NaLi5P2 (P3m1); MACE-MPA-0 (machine-learned potential); volume 16 Å³ per atom
rhombohedral Au7Cs3RbSn2 (R3m); PET-OMat-S (machine-learned potential); volume 33 Å³ per atom
CsKH2F4 (I422); LDA; volume 15 Å³ per atom
orthorhombic ordered Al0.5In0.25Ga0.25Te0.75Se0.25 (Immm); PBEsol; volume 24 Å³ per atom
orthorhombic GeNiPtSi (Pmn21); SevenNet-l3i5 (machine-learned potential); volume 15 Å³ per atom
L10 CoNi; MEAM (force field); volume 11 Å³ per atom
hexagonal GaN3Sr3 (P63/m); PET-OMat-S (machine-learned potential); volume 20 Å³ per atom [observed: volume = 19.25 Å³/atom (235 K, diffraction)]
CdO (F-43m); LDA; volume 16 Å³ per atom [observed: CdO (Fm-3m): volume = 12.95 Å³/atom (diffraction)]
LiI (Fm-3m); r²SCAN; volume 27 Å³ per atom [observed: volume = 27.00 Å³/atom (diffraction)]
monoclinic ordered HfGe0.5Si0.5O4 (C2/m); RPBE; volume 11 Å³ per atom
trigonal Au3Cu3In2Sn (P3m1); PET-OMAD-S (machine-learned potential); volume 18 Å³ per atom
KCl (Pm-3m); PET-MAD-S 1.6 (machine-learned potential); volume 27 Å³ per atom [observed: KCl (Fm-3m): volume = 31.15 Å³/atom (diffraction)]
trigonal C2MoSi (P3m1); PBE; volume 12 Å³ per atom
cubic CGe3Si4 (P-43m); PBEsol; volume 18 Å³ per atom
monoclinic ordered CdAl1.5Ga0.5S4 (C2); SevenNet-0 (machine-learned potential); volume 23 Å³ per atom
orthorhombic Al9Ta2Ti (Fmmm); PBE; volume 16 Å³ per atom
orthorhombic ordered Sn0.5Ge0.5O2 (Pmn21); LDA; volume 10 Å³ per atom
tetragonal ordered Na2Se0.5S0.5 (P4/mmm); PBEsol; volume 24 Å³ per atom
orthorhombic C (Fmmm); rev-vdW-DF2; volume 9 Å³ per atom [observed: volume = 8.74 Å³/atom (diffraction)]
tetragonal ordered LiAl0.5Ga0.5C (P-4m2); rev-vdW-DF2; volume 10 Å³ per atom
monoclinic As2Se3 (C2/m); PET-OMAD-S+D3(BJ) (machine-learned potential); volume 21 Å³ per atom [observed: volume = 23.13 Å³/atom (diffraction)]
molysite (Cl3Fe) (R-3); rVV10 (remark: not the ground state); volume 23 Å³ per atom [observed: volume = 23.12 Å³/atom (diffraction)]
rhombohedral ordered PtS0.5Te0.5 (R3m); LDA; volume 19 Å³ per atom
rhombohedral Ga2NP (R3m); SevenNet-l3i5 (machine-learned potential); volume 16 Å³ per atom
CoCu5 (P2/m); PBEsol; volume 11 Å³ per atom
tetragonal GeSiW (I4mm); PBE; volume 15 Å³ per atom
tetragonal CoIn2Ni (P4/mmm); PBEsol; volume 15 Å³ per atom
L1₂-ordered AgPt3; PBE; volume 16 Å³ per atom [observed: volume = 14.83 Å³/atom (diffraction)]
cubic O3SrTi (Pm-3m); vdW-DF-cx; volume 12 Å³ per atom [observed: volume = 11.91 Å³/atom (diffraction)]
orthorhombic P3Ru3ScZr2 (Amm2); LDA; volume 15 Å³ per atom
trigonal O2Ti (P3121); PBEsol; volume 20 Å³ per atom [observed: O2Ti (P42/mnm): volume = 10.41 Å³/atom (diffraction)]
orthorhombic Ag2CdSc3Sn3 (Amm2); SevenNet-0 (machine-learned potential); volume 22 Å³ per atom